Simulation summary

## AlRhF6 [R-3]
PET-MAD-S 1.6+D3(BJ) (machine-learned potential) results
Voigt–Reuss–Hill shear modulus: 50.24 GPa
Young's modulus (Voigt–Reuss–Hill average): 116.5 GPa
highest Γ-point phonon frequency of the simulation cell: 647.7 1/cm
mixing energy relative to RhF3 and AlF3 in the R-3c structure: 41.47 meV/atom
Hill-averaged Poisson ratio: 0.160
polycrystalline longitudinal sound velocity: 5.167 km s⁻¹

## GaPSSe3 [P1]
DFT-PBEsol results
remark: without LO-TO splitting
highest Γ-point phonon frequency: 501 1/cm

## LuCoPO [P4/nmm], biaxially strained by +1.5% in the (001) plane, cell otherwise fixed
r²SCAN+rVV10 results
net magnetization: 0.13 μB/atom

## MgZnHgO3 [P2/m], uniaxially strained by -2% along [001]
DFT-r2SCAN results
static dielectric constant κ: 13.5

## ZnZrO3 [Pnma]
r²SCAN-L results
hole effective mass m_h* harmonically averaged over directions: 1.071 m_0

## Zn2SCl2 [P-3m1]
r²SCAN+D3(BJ) results
remark: without LO-TO splitting
highest Γ-point phonon frequency: 299 1/cm

## LaTiNi2 [Amm2], with the lattice vectors of LaScNi2
optB86b-vdW results
Fermi velocity averaged over the Fermi surface: 2.311 10⁵ m/s

## LiSc2TaO6 [R3]
WC results
min. optical phonon freq. at Γ (imag. as negative): 164.2 1/cm

## Sr2Sb2O5 [C2/m]
MACE-MPA-0 (machine-learned potential) results
remark: without LO-TO splitting
highest Γ-point phonon frequency: 613 1/cm

## Ga [Cmcm], at a pressure of 12 GPa
DFT-PBEsol results
remark: doubtful
lattice constant b: 8.336 Å
observed: Ga (Cmcm): a = 2.9, b = 8.13, c = 3.17 Å (257 K, diffraction, on the paper's own axes)

## W2Co [Cmmm]
DFT-PBEsol results
formation energy from the elements: 0.17 eV atom⁻¹

## CsRbK2ZnSb2 [R3m]
PET-OMat-S (machine-learned potential) results
bulk elastic modulus: 10 GPa

## Au3SiF7 [Cm]
DFT-PBEsol results
mass per unit volume: 6.280 g/cm^3
mean NN distance: 1.858 Å
a: 11.22 Å
lattice constant b: 6.072 Å
unit-cell parameter c: 7.901 Å
lattice parameter β (conventional cell): 132.4 deg

## Zn4S2SeTe [Pm]
r²SCAN+D3(BJ) results
conduction-band effective mass: 0.17 m_0

## Ga5PAs2Sb2 [Imm2]
DFT-r2SCAN results
formation energy from the elements: -0.34 eV atom⁻¹

## moganite (SiO2), biaxially strained by +3% in the (100) plane, cell otherwise fixed
TM results
strain energy: 3.513 meV/atom
mean in-plane stress σ_∥ (positive = tensile): 1.865 GPa

## PtNi5 [P-6m2], +1.5% biaxial strain in the (0001) plane
DFT-PBEsol results
remark: doubtful
strain energy: 5.855 meV/atom

## WNi2Pt2 [C2/m]
DFT-r2SCAN results
formation energy from the elements: -0.21 eV atom⁻¹

## TiV2Co6Sn3 [Immm], at a pressure of 8 GPa
DFT-r2SCAN results
remark: without LO-TO splitting
highest Γ-point phonon frequency: 294 1/cm

## NbPt2S6 [C2/m]
r²SCAN+rVV10 results
atomic volume: 20.1 A^3/atom

## BaBi2Te4 [R-3m]
rVV10 results
computed energy band gap: 0.43 eV

## RhIn2 [I4/mcm]
DFT-r2SCAN results
remark: doubtful
bulk elastic modulus: 108 GPa

## Lu2ZnTiO6 [R-3]
r²SCAN+D3(BJ)-ATM results
hole effective mass m_h* harmonically averaged over directions: 1.053 m_0

## LaAgSe2 [P2/m]
DFT (LDA) results
conduction-band effective mass: 0.28 m_0

## Ba3SrGa4Si4 [P-6m2], uniaxially strained by -0.75% along [0001]
PET-MAD-S 1.6 (machine-learned potential) results
remark: without LO-TO splitting
highest Γ-point phonon frequency: 353 1/cm

## Y4Te3Se2S2 [C2]
DFT-r2SCAN results
conduction-band effective mass: 0.47 m_0

## KC4N3 [P-1]
DFT-r2SCAN results
a: 3.851 Å
lattice constant b: 8.703 Å
unit-cell parameter c: 8.839 Å
mass per unit volume: 1.500 g/cm^3
mean NN distance: 1.404 Å
average bond length from K to its 7 closest atoms: 2.892 Å
observed: a = 3.85, b = 8.675, c = 8.846 Å (single crystal, 203 K, single-crystal X-ray diffraction, on the paper's own axes)

## In5N2AsSb2 [Cm]
DFT (LDA) results
remark: doubtful: it includes the strain energy of another functional's geometry
formation energy from the elements: 0.02 eV atom⁻¹

## HfRhPdAg [Pmmm]
TPSS results
remark: doubtful: it includes the strain energy of another functional's geometry
formation energy from the elements: -0.62 eV atom⁻¹

## t-ZrO2, under +4.5% shear between [100] and [001]
r²SCAN+D3(BJ) results
static dielectric constant κ: 42.1
observed: unstrained ZrO2 (tetragonal, P42/nmc): static permittivity = 26 (ceramic, 298 K, at 100 kHz)

## AgIn3As2Se2 [P-4m2]
SevenNet-l3i5 (machine-learned potential) results
formation energy from the elements: -0.34 eV atom⁻¹

## Li3RhO4 [Cmmm], under biaxial strain of +1% in the (010) plane
r²SCAN+D3(BJ) results
atomic volume: 8.7 A^3/atom